| Formula | Space group | Case | Theory | Remark | Result | observed |
|---|---|---|---|---|---|---|
| rhombohedral ordered Cd0.4Zn0.6S0.6Se0.4 | R3m | - | MACE-MPA-0+D3(BJ) (machine-learned potential) | without LO-TO splitting | top zone-centre optical mode 324 cm⁻¹ | - |
| orthorhombic ordered Mg0.875Zn0.125Se0.75Te0.25 | Amm2 | - | PBE+D3(BJ)+U | - | calculated bandgap energy 1.8 eV | - |
| rhombohedral ordered In0.6Sc0.4N | R-3m | - | r²SCAN+rVV10 | - | hole eff. mass (directional harmonic avg.) 0.429 m0 | - |
| KCrSn3O8 | Cm | - | r²SCAN | - | maximum local spin moment 2.900 Bohr magnetons | - |
| hexagonal ordered Ta0.5Nb0.5Co2 | P-6m2 | - | SevenNet-0 (machine-learned potential) | - | bulk elastic modulus 217 GPa | - |
| α-quartz silica | P3_121 | +1.5% biaxial strain in the (0001) plane | GGA-PBE | doubtful | hole eff. mass (directional harmonic avg.) 3.576 m0 | - |
| orthorhombic CuZnSe2 | Pmc2_1 | - | GGA-PBE | - | mean density of states in a window of roughly ±0.2 eV centred on EF 0.645 states/eV per atom | - |
| orthorhombic Ga3Al3P5As | Pmm2 | +1% uniaxial strain along [100] | LAK | - | hole eff. mass (directional harmonic avg.) 0.314 m0 | - |
| monoclinic InAlO3 | Cm | - | r²SCAN | doubtful: it includes the strain energy of another functional's geometry | heat of formation -2.4 eV atom⁻¹ | - |
| LiMnSb2 | P4/nmm | on the lattice of MgMnSb2 | AM05 | doubtful | mean density of states in a window of roughly ±0.2 eV centred on EF 0.613 states/eV per atom | - |
| M-type yttrium tantalate | - | - | GGA-PBE | - | heat of formation -3.3 eV atom⁻¹ | formation enthalpy = -2067 kJ/mol, or -3.571 eV/atom (powder, 298 K, oxide melt solution calorimetry) |
| monoclinic Ti3Nb2Cr3N8 | Pm | +1.2% biaxial strain in the (010) plane | GGA-PBEsol | - | d_max from Ti to its first coordination shell 2.193 Å; ε⊥ (normal to the (010) plane) -0.841 % | - |